Calculated properties

Cs2TlGaH6 (Fm-3m) by hybrid DFT (HSE06) => calculated energy gap 0.92 eV
cesium niobium chloride (Cs₃Nb₂Cl₉) (P6₃/mmc) by r2SCAN+rVV10 => formation energy -2.01 eV atom⁻¹
Mn₃O(CN₂)₂ (R3̄m) by DFT (r2SCAN) => largest atomic magnetic moment 4.15 Bohr magnetons, magnetization 0.00 T, energy by which FM order is favored over the best competing order -120 meV per magnetic atom
Sm₇Ag₃₃In₈ intermetallic (F4̄3m) by DFT (r2SCAN) => mass density 9.46 g/cm³
Ba₃Fe₂TeO₉ (P3̄m1), element: Fe by PET-OMat, harmonic, on a structure that the potential relaxed and DFT didn't => wavenumber of the lowest-lying q = 0 optical phonon computed with an ML potential (negative for an unstable mode) 90 1/cm, maximum phonon frequency at Γ from a machine-learned interatomic potential (no NAC) 700 1/cm, minimum phonon frequency over cell-doubling q-points with a machine-learned interatomic potential (negative values denote imaginary frequencies) 49 1/cm, wavenumber of the largest imaginary mode from a machine-learned force field (written as negative, 0 if absent) 0 1/cm, highest phonon wavenumber calculated with a machine-learning force field 703 1/cm, mean phonon frequency ⟨ω⟩ (MLIP) 282 1/cm
Co2GaAl (P4/mmm) by DFT (r2SCAN) => atomic volume 11.5 Å3/atom
Cs₂V₂HBr₅ (Ama2) by DFT (r2SCAN) => formation energy -1.45 eV atom⁻¹
rubidium copper gold bromide (Rb₂CuAuBr₆) (C2/m) by HSEsol => calculated minimum direct band gap 1.39 eV, calculated Eg (with SOC) 1.35 eV, mass density 4.77 g/cm³, decomposition energy ΔEd (compound minus competing phases) 4 meV/atom
PdTeSe (P3m1) by DFT (r2SCAN) => atomic volume 22.5 Å3/atom
cesium thallium tin telluride (CsTlSn₂Te₆) (P1) by r2SCAN+rVV10 => mass density 5.64 g/cm³, decomposition energy ΔEd (compound minus competing phases) 37 meV/atom, cohesive energy (E_coh) 2.90 eV atom⁻¹
ordered Ba₀.₅Sr₀.₅HgO₂ (P3̄m1) by r2SCAN+rVV10 => magnetic moment 0.00 μB/atom
zircon-type LuPO4 (I41/amd) by r2SCAN+D3 => mass density 6.57 g/cm³, decomposition energy ΔEd (compound minus competing phases) -192 meV/atom; vs measured: density 6.53 g/cm³
iridium beryllium boride (Ir₃BeB₂) (P6₃/mmc) by DFT (r2SCAN) => magnetic moment 0.00 μB/atom
Ba2Mg(BO3)2 (R-3m) by DFT (r2SCAN) => electronic contribution to the dielectric constant from r2SCAN 3.30
elpasolite Cs₂NaLuCl₆ by r2SCAN+rVV10 => atomic volume 29.4 Å3/atom
CaBeSiO4 (Cc) by DFT (r2SCAN) => formation energy -3.18 eV atom⁻¹
nickel sulfate (Cmcm) by r2SCAN+rVV10 => calculated energy gap 2.73 eV
europium molybdenum nitride (EuMoN₃) (Pm3̄m) by DFT (PBE) => calculated energy gap 0.00 eV
Ti₅Ga₃ intermetallic (P6₃/mcm) by DFT (r2SCAN) => calculated energy gap 0.00 eV
Ti2MoIn (Fm-3m) by DFT (r2SCAN) => elastic shear modulus 41.7 GPa, tensile modulus 114 GPa
CuMn2O4 (R-3m) by DFT (r2SCAN) => magnetic moment 0.35 μB/atom
Th4Ni3Ir (P21/m), no spin by DFT (r2SCAN) => formation energy -0.56 eV atom⁻¹
Mn₂FePt intermetallic (Immm) by DFT (r2SCAN) => largest atomic magnetic moment 3.74 Bohr magnetons, magnetization 0.00 T, magnitude of the spin polarisation of the Fermi-level density of states 0.0 %, energy by which FM order is favored over the best competing order -164.7 meV per magnetic atom
barium actinium oxide (BaAc₂O₄) (P6₃/mmc) by DFT (r2SCAN) => mass density 8.02 g/cm³, decomposition energy ΔEd (compound minus competing phases) 33 meV/atom, cohesive energy (E_coh) 6.25 eV atom⁻¹
strontium iron tungsten oxide (Sr₃Fe₃W₂O₁₂) (C2) by r2SCAN+U => atomic volume 12.3 Å3/atom
lanthanum arsenide (LaAs₅) (P2₁/m) by DFT (r2SCAN) => atomic volume 24.4 Å3/atom
Co₂Cu intermetallic (R3̄m) by DFT (r2SCAN) => calculated energy gap 0.00 eV
Na₂Au₂In intermetallic (R3̄m) by DFT (r2SCAN) => magnetic moment 0.00 μB/atom
CsPbBr2Cl (Pnma) by DFT (PBEsol) => isochoric thermal pressure coefficient γV at room temperature calculated with PBEsol 1.95 MPa/K
La2MgAg4In (P4/mmm) by DFT (r2SCAN) => mass density 7.49 g/cm³, cohesive energy (E_coh) 3.25 eV atom⁻¹, N(EF) 0.69 per eV per atom
moganite (silica) by DFT (r2SCAN) => elastic shear modulus 29 GPa, tensile modulus 64 GPa; vs measured: SiO2 (amorphous, fused quartz): shear modulus 31.2 GPa (298 K); SiO2 (amorphous, vitreous silica): Young's modulus 75 GPa
AlOCl (Pmmn) by r2SCAN+D4 => formation energy -2.68 eV atom⁻¹; vs measured: formation enthalpy -794.8 kJ/mol, or -2.746 eV/atom (powder, 298 K, solution calorimetry)